Calculated properties

DFT (PBE) gives WAl in Cmmm a density of electronic states g(E) within roughly 0.2 eV on either side of the Fermi level of 0.487 states/eV per atom and an avg. Fermi velocity vF of 6.821 10⁵ m/s.

DFT (PBE) predicts that ordered Hg0.8Zn0.2Te in I-4m2 ((110) biaxial strain, ε = +1.5%) has an E_strain of 1.723 meV atom⁻¹ and an average in-plane normal stress (+ tensile, − compressive) of 0.536 GPa.

r2SCAN+D3(BJ) gives ordered MgS0.5Se0.5 in P-4m2 (uniaxially strained by -0.8% along [001]) an E_strain of 0.135 meV atom⁻¹ and a uniaxial stress (tension positive) of -0.219 GPa.

BLYP predicts that Mg2Hg4S3Se3 in P3m1 has a cell volume per atom of 29.1 Å³/atom.

DFT (PBEsol) predicts that ordered PbZr0.5Ti0.5O3 in I4mm has a cell volume per atom of 13.3 Å³/atom.

MACE-MPA-0 (machine-learned potential) predicts that A15 trimolybdenum silicide in Pm-3n has an E_form of -0.32 eV atom⁻¹. As measured, Mo3Si (Pm-3n) has a formation enthalpy of -116.3 kJ/mol, or -0.3013 eV/atom (cubic, 298 K).

r2SCAN meta-GGA predicts that MoPAs in Cm (uniaxially strained by +1.6% along [100]) has a lattice constant a of 8.939 Å, a lattice parameter b of 3.241 Å, a c lattice constant of 7.631 Å, a D_calc of 6.998 g/cm^3, a mean NN distance of 2.469 Å and a shortest center-to-vertex distance in the Mo coordination polyhedron of 2.482 Å.

DFT (PBE) gives D022-TiGa3 in I4/mmm a cell volume per atom of 16.1 Å³/atom. In experiments on it, the volume is 15.75 Å³/atom (diffraction).

DFT (PBE) gives SnZrNb2O8 in Pmm2 (remark: doubtful) a density of electronic states g(E) within roughly 0.4 eV on either side of the Fermi level of 0.495 states/eV per atom.

rigid-ion Morse (force field) predicts that Zn2SnGeO6 in R3 (at 8 GPa) has a cell volume per atom of 10.0 Å³/atom.

vdW-DF-C09 gives L12 TaIr3 in Pm-3m (ε_biax = +2.25% in the (001) plane, all other strains zero) a lowest optical-branch frequency at the BZ center (negative for an imaginary mode) of 107.0 1/cm.

HSE03 predicts that PbSnHfTiO6 in F-43m (6 GPa) has a calculated minimum direct energy gap of 2.838 eV.

r2SCAN meta-GGA predicts that LaRu3Si2 in P6/mmm (12 GPa) (remark: doubtful: it relaxed to a cell whose proportions differ from the given one's by over 8%) has a cell volume per atom of 15.8 Å³/atom. Measurements on LaRu3Si2 (P63/m) at ambient pressure find a volume of 16.55 Å³/atom (diffraction).

DFT (PBEsol) gives TiHf2NbO8 in Cmmm ((001) biaxial strain, ε = +2.4%) (remark: doubtful) a density of electronic states g(E) within roughly 0.4 eV on either side of the Fermi level of 0.302 states/eV per atom and a spin polarization near the Fermi level of 45.76 %.

PBE+D3 predicts that Ge2CO2 in I-4m2 ((001) biaxial strain, ε = -3%) has a cell volume per atom of 12.1 Å³/atom.

HSE06 hybrid DFT gives ordered MgTe0.25Se0.75 in R3m a calculated band-gap energy of 2.37 eV.